Formula & Space group & experiment & Functional & Result \\
\hline
scheelite-type lead tungstate & I4$_{1}$/a & band gap 4.7 eV (thermoluminescence and photocurrent) & PBEsol & theoretical min. direct gap 3.281 eV \\
AgTlSnCl$_{6}$ & P312 & - & optB88-vdW & compression modulus 19 GPa \\